DFT results

compound & symmetry & functional & result & experiment \\
\hline
alpha-Li$_{2}$O & - & r2SCAN & calculated energy band gap 5.8 eV & optical gap = 6.6 eV (optical absorption) \\
Zr4CdZn2 & Cmmm & r2SCAN & formation enthalpy -0.2 eV atom⁻¹ & - \\
MgCr$_{3}$HfN$_{5}$ & No. 11 & r2SCAN & volume per atom 10 Å³ per atom & - \\
cubic perovskite RbHgF3 & Pm-3m & HSE06 & calculated energy band gap 2.3 eV & - \\
Li$_{3}$F$_{5}$ & No. 84 & PBE & formation enthalpy -2.2 eV atom⁻¹ & - \\
Y(AsF$_{6}$)F$_{2}$ & No. 10 & PBE & formation enthalpy -2.9 eV atom⁻¹ & - \\
Ni$_{6}$Ge$_{2}$B & No. 189 & r2SCAN & shear elastic modulus 75.1 GPa; elastic modulus (E) 201 GPa & - \\
BaGa$_{2}$Se$_{4}$ & No. 66 & r2SCAN & formation enthalpy -1.3 eV atom⁻¹ & - \\